HSE06 gives NiTi2NbN5 (C2/m) a cell volume per atom of 10 Å3/atom.
r2SCAN gives tetragonal In<sub>5</sub>Ir<sub>2</sub>Co<sub>8</sub>Ti<sub>5</sub> (I4/m, no. 87) a cell volume per atom of 14 Å3/atom.
r²SCAN+rVV10 gives orthorhombic GeRu<sub>2</sub>O<sub>7</sub> (C222<sub>1</sub>, no. 20) a cell volume per atom of 10 Å3/atom.
r2SCAN gives SrCdAlF7 (P21212) a cell volume per atom of 13 Å3/atom.
r2SCAN gives Ta3V (P21/m) (no spin) a cell volume per atom of 17 Å3/atom.
r²SCAN+rVV10 predicts that triclinic ScAs<sub>3</sub>S<sub>6</sub> (P1, no. 1) has a cell volume per atom of 25 Å3/atom.
r²SCAN+U+rVV10 predicts that MnWO₄(SeO₃) (P3̄) has a cell volume per atom of 13 Å3/atom.
r²SCAN+rVV10 gives cubic Ge<sub>3</sub>As<sub>4</sub> (P-43m, no. 215) a cell volume per atom of 23 Å3/atom.
r2SCAN gives monoclinic InPd<sub>2</sub>F<sub>7</sub> (P2<sub>1</sub>/c, no. 14) a cell volume per atom of 13 Å3/atom.
r²SCANh predicts that monoclinic Ta<sub>2</sub>TiO<sub>7</sub> (C2/m, no. 12) has a cell volume per atom of 13 Å3/atom.
r2SCAN gives cubic Cu<sub>22</sub>NiLi<sub>4</sub> (F-43m, no. 216) a cell volume per atom of 11 Å3/atom.
Measurements on WMn3O6 (R-3) find a volume of 11.96 Å³/atom (diffraction). r²SCAN+U predicts that cubic WMn<sub>3</sub>O<sub>6</sub> (Ia-3, no. 206) has a cell volume per atom of 12 Å3/atom.
r2SCAN predicts that tetragonal ZrK<sub>2</sub>Rb<sub>2</sub>Po<sub>4</sub> (I4<sub>1</sub>/acd, no. 142) has a cell volume per atom of 47 Å3/atom.
r2SCAN gives orthorhombic V<sub>2</sub>ScNaO<sub>6</sub> (Pmc2<sub>1</sub>, no. 26) a cell volume per atom of 10 Å3/atom.
r2SCAN gives HfAl₄GeSb (Pm) a cell volume per atom of 22 Å3/atom.
r2SCAN predicts that cubic MoLaN<sub>3</sub> (I23, no. 197) (no spin) has a cell volume per atom of 13 Å3/atom.
r²SCAN+rVV10 predicts that hexagonal Ga<sub>3</sub>CoO<sub>6</sub> (P-6m2, no. 187) has a cell volume per atom of 10 Å3/atom.
r²SCAN+rVV10 predicts that orthorhombic AgMn<sub>5</sub>As<sub>2</sub> (Amm2, no. 38) has a cell volume per atom of 16 Å3/atom.
r²SCAN+U predicts that tetragonal HfCu<sub>2</sub>F<sub>8</sub> (I422, no. 97) has a cell volume per atom of 13 Å3/atom.
r²SCAN+rVV10 gives monoclinic Nb<sub>3</sub>P<sub>4</sub> (C2/m, no. 12) a cell volume per atom of 18 Å3/atom.
r2SCAN gives orthorhombic AlGe<sub>4</sub> (Cmcm, no. 63) (no spin) a cell volume per atom of 22 Å3/atom.
Measurements on CuNaO2 (C2/m) find a volume of 11.44 Å³/atom (diffraction). HSE06 predicts that cubic CuNaO<sub>2</sub> (Fd-3m, no. 227) has a cell volume per atom of 10 Å3/atom.
r2SCAN predicts that triclinic CrAlZn<sub>3</sub>N<sub>4</sub> (P1, no. 1) has a cell volume per atom of 12 Å3/atom.
r2SCAN predicts that triclinic ZrCu<sub>2</sub>GeO<sub>6</sub> (P1, no. 1) has a cell volume per atom of 11 Å3/atom.
r2SCAN gives monoclinic BeSr<sub>2</sub>Ba<sub>2</sub>O<sub>5</sub> (P2<sub>1</sub>/m, no. 11) a cell volume per atom of 18 Å3/atom.
r²SCAN+rVV10 predicts that monoclinic MoSnHfTe<sub>6</sub> (Pm, no. 6) has a cell volume per atom of 29 Å3/atom.
r2SCAN gives TiTaB4 (Immm) a cell volume per atom of 9 Å3/atom.
r²SCAN+rVV10 gives trigonal Si<sub>3</sub>S<sub>7</sub> (P-3m1, no. 164) a cell volume per atom of 29 Å3/atom.
r2SCAN predicts that orthorhombic CaMgBO<sub>3</sub>F (Pnma, no. 62) has a cell volume per atom of 11 Å3/atom.
r²SCAN+rVV10 gives orthorhombic AlCuBi<sub>2</sub>S<sub>5</sub> (Pmm2, no. 25) a cell volume per atom of 22 Å3/atom.
r2SCAN predicts that monoclinic Pt<sub>3</sub>Y<sub>2</sub>Si (P2<sub>1</sub>, no. 4) has a cell volume per atom of 19 Å3/atom.
r2SCAN predicts that orthorhombic Ta<sub>2</sub>Al<sub>2</sub>ScAuBa<sub>6</sub>O<sub>18</sub> (Immm, no. 71) has a cell volume per atom of 13 Å3/atom.